Computed values

We ran PET-MAD-S 1.6 (machine-learned potential) on orthorhombic Ag2YTe2F (space group No. 65) and found that its shear modulus (VRH average) is 20.57 GPa, its Young's modulus E in the Hill approximation is 53.77 GPa, its νH is 0.307, its longitudinal wave speed cL in a polycrystal is 3.481 km s⁻¹, its aggregate shear-wave velocity VS is 1.836 km s⁻¹ and its θD from the mean sound velocity is 205.6 K.

When orthorhombic MgZr2TiBi2 (space group No. 71) (-1% biaxial strain in the (001) plane) is calculated with MACE-MPA-0 (machine-learned potential) (remark: doubtful: it relaxed to a cell whose proportions differ from the given one's by over 8%), the strain energy is 1.640 meV/atom and the average in-plane stress (tensile positive) is -1.190 GPa.

When B2 CoAl is calculated with EAM (force field), the shear modulus (VRH average) is 30.33 GPa, the Young's modulus E in the Hill approximation is 84.49 GPa, the C11 is 140.6 GPa, the C12 is 126.8 GPa and the C44 is 71.42 GPa. Experimentally, CoAl (Pm-3m) has a Young's modulus of 294 GPa (B2).

We ran rSCAN on rhombohedral AgCu2Al (space group No. 160) (remark: doubtful: it includes the strain energy of another functional's geometry) and found that its ΔHf is -0.1 eV/atom.

We ran RPBE+U on wurtzite ZnS (space group No. 186) (remark: without LO-TO splitting) and found that its highest optical phonon frequency at Γ is 309 1/cm. Experiment gives ZnS (F-43m) a highest zone-centre phonon of 277 cm⁻¹ (Raman scattering at room temperature).

We ran PET-OMAD-S (machine-learned potential) on In6PAs5 (space group P3m1) and found that its lowest optical-branch frequency at the BZ center (negative for an imaginary mode) is 27.93 1/cm.

We ran PBE on KLi2AuO2 (space group I4mm) (+1.5% uniaxial strain along [110], other dimensions held) and found that its theoretical E_gap is 2.6 eV.

We ran PBE on PbZrO3 (space group P4mm) (remark: doubtful: it includes the strain energy of another functional's geometry) and found that its ΔE relative to Pm-3m is -35.85 meV/atom.

We ran PBEsol on orthorhombic ordered CrSe0.5Te0.5 (space group No. 38) (-0.75% biaxial strain in the (100) plane) and found that its longest center-to-vertex distance in the Cr coordination polyhedron is 2.775 Å and its strain along the (100) plane normal is 0.928 %.

We ran PBEsol on cubic Ni4TiSiO8 (space group No. 216) (-0.8% uniaxial strain along [001]) and found that its net spin moment is 0.6 μ_B/atom.

When orthorhombic ordered Hf0.5Zr0.25Ti0.25Si (space group No. 25) is calculated with PET-OMat-S (machine-learned potential), the ΔHf is -0.5 eV/atom.

When monoclinic ordered TaW0.25Mo0.75N2 (space group No. 12) is calculated with r2SCAN, the unit cell dimension a is 11.58 Å, the b-axis length is 5.837 Å, the length of lattice vector c is 4.932 Å, the ρ is 13.03 g/cc, the average distance from each atom to its closest neighbor is 2.194 Å and the β (conventional cell) is 90.04 °.